Within PW91, Ga6As5N [P31m] is found to have an average volume per atom of 21 Å^3/atom.
Within GGA-PBE, C49 HfSi2 [Cmcm] is found to have an electronic density of states near the Fermi level (within about 0.2 eV) of 0.249 states/eV per atom.
A (101̄0) slab of anti-CdI2-type Ti₂O [P3̄m1, trigonal] (7.7 Å thick film) was studied in GGA-PBE, where its work function equals 3.6 eV.
BaSr₃Zr₂O₈ [Amm2, orthorhombic] was studied in rigid-ion Morse (force field), where its average volume per atom equals 16 Å^3/atom.
Within DFT-LDA, a (112̄0) slab of NiAs-type CrSb (6.0 Å thick film) (remark: doubtful: it includes the strain energy of another functional's geometry) is found to have a specific surface energy of 1.4 J/m2.
A (001) slab of Sc₂GaN₃ [I4/mmm, tetragonal] (19.7 Å thick film) was studied in GGA-PBEsol, where its mean nearest-neighbor separation equals 2.129 Å, its film thickness (nucleus to nucleus) equals 17.38 Å and its shortest nearest-neighbor distance equals 2.087 Å.
When Ag2S (monoclinic, P21/c) is measured, the band gap is 1.0 eV. Ag₂S [Cmcm, orthorhombic] was studied in HSE06@PBE, where its calculated minimum direct band gap equals 1.569 eV.
Within GGA-PBEsol, Ta3Co3Ge2Si [P-62m] is found to have a ΔHf of -0.5 eV/atom.
Within GGA-PBEsol, the (100) surface of MnFeNi2 [I-4m2] (7.0 Å film) (remark: not the ground state) is found to have a magnetic moment of 1.9 μB per atom.
RbC₈ [P6/mmm, hexagonal] was studied in GGA-PBE (remark: doubtful), where its electronic density of states near the Fermi level (within about 0.2 eV) equals 0.227 states/eV per atom.
Within GGA-PBE, Zr₂TiN₃ [P2/m, monoclinic] is found to have a cell parameter a of 5.509 Å, a unit cell dimension b of 3.183 Å and a cell parameter along the c axis of 7.787 Å.
Within PET-OMat-S (machine-learned potential), Ti5VN6 [C2/m] is found to have a K0 of 272 GPa.
Within DFT-LDA, ordered SnS₀.₅Se₀.₅ [Pmn2₁, orthorhombic] is found to have an average volume per atom of 24 Å^3/atom.
A sheet of AlFeP₂S₆ was studied in GGA-PBEsol, where its maximum local spin moment equals 2.664 μB.
Measurements on MoS2 (2H monolayer, P63/mmc) find an ionisation energy of 6.02 eV (monolayer, UPS). A sheet of 3R-MoS2 [R3m] (2 layers) was studied in HSE06@PBE (remark: doubtful), where its ionization energy equals 5.5 eV.
When Mg2As2O7 (C2/m) is measured, the volume is 11.77 Å³/atom (diffraction). Within GGA-PBEsol, thortveitite-type Mg₂As₂O₇ [C2/m, monoclinic] is found to have an average volume per atom of 12 Å^3/atom.
Within GGA-PBE, Li₂TaSbO₆ [R3̄, rhombohedral] is found to have a cell parameter a of 5.214 Å, a cell parameter along the c axis of 13.77 Å, a density of 6.343 g cm⁻³, a mean nearest-neighbor separation of 1.982 Å and a shortest nearest-neighbor distance of 1.977 Å.
GaAlWO₆ [P4̄2₁m, tetragonal] was studied in GGA-PBE, where its ΔHf equals -2.3 eV/atom.
In the lab, NiAl (CsCl structure (B2), Pm-3m) shows a work function of 4.81 eV ((110) face, photoemission low-energy cutoff). A (112̄0) slab of NiAl [R3̄m, rhombohedral] (5.4 Å thick film) was studied in GGA-PBEsol, where its work function equals 4.4 eV.
Within r2SCAN meta-GGA, a (110) slab of MoGeSi [I4mm, tetragonal] (11.6 Å thick film) is found to have an electronic density of states near the Fermi level (within about 0.2 eV) of 0.472 states/eV per atom.
A (010) slab of GeSi₂N₄ [P2₁/m, monoclinic] (7.4 Å thick film) was studied in HSE06@PBE, where its calculated minimum direct band gap equals 2.260 eV.
The point defect N_O (site 3 of 3) in ordered Ge₀.₂₅Si₀.₇₅O₂ [Cmmm, orthorhombic] (with 12.5% nitrogen) was studied in GGA-PBE, where its cell parameter a equals 6.091 Å, its unit cell dimension b equals 6.139 Å, its cell parameter along the c axis equals 5.560 Å, its mean distance between the dopant and its 3 nearest neighbours equals 1.848 Å and its change in average atomic volume equals 1.506 %.
A (001) slab of CoNiAl₂ [P2₁, monoclinic] (9.1 Å thick film) was studied in GGA-PBEsol, where its specific surface energy equals 2.7 J/m2.
Within WC, the (110) surface of WP [I41md] (3.4 Å film) is found to have a work function of 4.6 eV.
The (110) surface of chalcopyrite CdGeAs2 [I-42d] (4.2 Å film) was studied in HSEsol, where its ionization energy equals 5.8 eV.
The point defect Va_Hf⁰ (site 2 of 2) in ordered Hf₀.₆Zr₀.₄N [C2/m, monoclinic] (30-atom supercell, elemental reference states) was studied in MACE-MPA-0 (machine-learned potential), where its energy of formation equals 2.4 eV.
A sheet of MoReSe₄ [Cm, monoclinic] (1 layer thick) was studied in PBE+D3(BJ), where its electronic density of states near the Fermi level (within about 0.2 eV) equals 0.432 states/eV per atom.
A sheet of BiAsSeTe₂ [R3m, rhombohedral] (number of layers: 2) was studied in PBE+D3(BJ), where its cleavage energy equals 0.5 J/m2.
Within PET-OMat-S (machine-learned potential), the point defect Cl_S (next to 2 Zn) in MgCd₂ZnS₂O₂ [Amm2, orthorhombic] (1 of 8 replaced) is found to have a ΔE_sub of -0.1 eV.
Within GGA-PBEsol, the point defect Va_Ag⁰ in AgTaO₃ [R3̄c, rhombohedral] (40 atoms per supercell) is found to have a mean radial displacement of the defect's first coordination shell (positive outward) of 0.048 Å and a greatest distance moved by any host atom of 0.048 Å.
Measurements on NbSe2 (P63/mmc) find a work function of 5.9 eV. Within GGA-PBEsol, a sheet of 3R-NbSe₂ (number of layers: 2) (remark: doubtful: the result may have an error that comes from the set-up or the analysis) is found to have a work function of 5.6 eV.
A (0001) slab of alpha-quartz SiO₂ (5.4 Å thick film) was studied in GGA-PBEsol, where its mean nearest-neighbor separation equals 1.575 Å, its film thickness (nucleus to nucleus) equals 4.474 Å and its shortest nearest-neighbor distance equals 1.520 Å.